WMoO6 (Pc) by a switching path (energies and Berry phases in r2SCAN+U) => ideal switching field 22.0 MV/cm
Sn3SeS2 (Pnma, #62), temperature: 300 by r2SCAN+rVV10 => lattice thermal conductivity in its best direction at 300 K by the Boltzmann equation in r2SCAN 2.52 W/(m K), mean lattice thermal conductivity with one isotope of each element at 300 K by the Boltzmann equation in r2SCAN 1.68 W/(m K), share of the heat-carrying phonons' scattering that is by four-phonon collisions at 300 K by the Boltzmann equation in r2SCAN 8.6 %, free path beyond which half of the heat is carried at 300 K by the Boltzmann equation in r2SCAN 23.2 nm, lattice thermal conductivity along a at 300 K by the Boltzmann equation in r2SCAN 1.11 W/(m K), lattice thermal conductivity along b at 300 K by the Boltzmann equation in r2SCAN 2.52 W/(m K)
NaInSe2 (R-3m, #166) by r2SCAN+rVV10 (remark: without LO-TO splitting) => highest zone-center phonon 206 cm-1
AgInSn (F-43m, #216) by DFT (r2SCAN) => magnetic moment 0.0 μB/atom
Nd2ReC2 (Pnma, #62) by DFT (r2SCAN) => density 9.03 g/cm³, energy above competing phases -55 meV/atom, states at Fermi level 0.36 per eV per atom
Li3AlAs2 (I-42d, #122) by DFT (r2SCAN) => volume 18 Å³/atom
InAlSb2 (I-42d) by r2SCAN+rVV10 => static dielectric constant 14
CdGa2O4 spinel by DFT (r2SCAN) => formation energy -1.9 eV/atom [experimental value: formation enthalpy -1356 kJ/mol (298 K, Kubaschewski's thermochemical tables)]
Ba5Y3Zn3TaO15 (P6_3mc, #186) by DFT (r2SCAN) => formation energy -3.0 eV/atom
Sr5Ga6O14 (P2_1/c, #14) by DFT (r2SCAN) => bulk modulus 97 GPa
KTiAs (P4/nmm, #129) by r2SCAN+rVV10 => formation energy -0.7 eV/atom
Zr2Al (Cmmm, #65) by DFT (r2SCAN) (remark: the magnetic order is undecided) => magnetic moment 0.0 μB/atom
ZrPd2Be3 (P6/mmm, #191), spin-orbit: if heavy by phonons alone in r2SCAN, at 300 K => phonon-limited resistivity at 300 K in r2SCAN, with any correction for spin-orbit coupling 39.85 μΩ cm, mean free path of electrons at 300 K in r2SCAN, with any correction for spin-orbit coupling 3.5 nm
Zn3HfTi2N6 (P3m1), gap: HSE06, wavelength: 248, period: 100, width: 30, height: 150 by Meep, on PBEsol with the gap of HSE06 => wire-grid extinction ratio at 248 nm 45.3 dB, wire-grid transmittance at 248 nm 39 %
Pd5Cu2In2 (P4/mmm, #123) by DFT (r2SCAN) => shear modulus 48 GPa, Young's modulus 131 GPa
V3CuZn (P4/nmm, #129) by DFT (r2SCAN) => formation energy 0.0 eV/atom
SiB2S3 (Im-3) by hybrid DFT (HSE06) => computed band gap 0.4 eV
Na4Tl4Al6Si6O24BrF (P23, #195) by DFT (r2SCAN) => magnetic moment 0.0 μB/atom
Ga2SnSe3 (R3m, #160) by r2SCAN+rVV10 with independent particles and HSE06's gap, where absorption reaches 1 per μm (remark: by direct transitions alone, 0.41 eV above the indirect gap) => photon energy at which absorption reaches 1 per μm 1.85 eV
Ta2W2O11 (C2, #5) by r2SCAN+U => static dielectric constant 34
(110) cubic ZnS surface by DFT (r2SCAN) => ionization potential 6.3 eV [experimental value: ionisation energy 7.5 eV ((110) face, photoemission)]
WSi2N4 (P63/mmc) by DFT (r2SCAN) => volume 10 Å³/atom
ordered Cd0.5Zn0.5In2SnAs4 (P-42m, #111) by rev-vdW-DF2 => formation energy -0.2 eV/atom
(11-22) MgZrIrGa surface (P-3, #147) by DFT (r2SCAN) => surface energy 1.4 J/m2
YIn11N12 (Cm, #8) by r2SCAN+rVV10 => bulk modulus 141 GPa
ordered Na1.5Li1.5As (Cmce, #64) by DFT (r2SCAN) => shear modulus 19 GPa, Young's modulus 48 GPa
wurtzite HgTe by Boltzmann transport at a constant relaxation time (r2SCAN's bands fitted to HSE06's, with spin-orbit coupling) => complexity factor with 10²⁰ holes per cm³ at 300 K 1.1
Al2(CN2)3 (R-3c, #167) by r2SCAN+rVV10 => bulk modulus 114 GPa
HfZr5N4 (C2/m) by DFT (r2SCAN) => formation energy -1.6 eV/atom
Sn2GeAs2 (R-3m) by G0W0 from r2SCAN => lifetime of electrons at 2 eV by G0W0 12.6 fs, inelastic mean free path of electrons at 2 eV by G0W0 18.5 nm, inelastic mean free path of electrons at 5 eV by G0W0 3.3 nm, lifetime of holes at 2 eV by G0W0 11.1 fs, inelastic mean free path of holes at 2 eV by G0W0 9.9 nm
MgSi10C10 (R3m, #160) by hybrid DFT (HSE06) => volume 11 Å³/atom
In4S3 (C2/m, #12), temperature: 900, bands: hse06, carriers: holes, doping: 19 by AMSET without the carriers' screening of phonons (r2SCAN's bands fitted to HSE06's, with spin-orbit coupling) => Seebeck coefficient with 10¹⁹ holes per cm³ at 900 K by AMSET 521 μV/K, peak power factor with holes at 900 K by AMSET 0.5 μW/(cm K²), peak power factor with holes at 900 K by AMSET along the best axis 0.6 μW/(cm K²), ratio of the best axis's peak power factor with holes at 900 K by AMSET to the worst axis's at that doping 2.7, peak figure of merit with holes at 900 K for an assumed lattice 0.04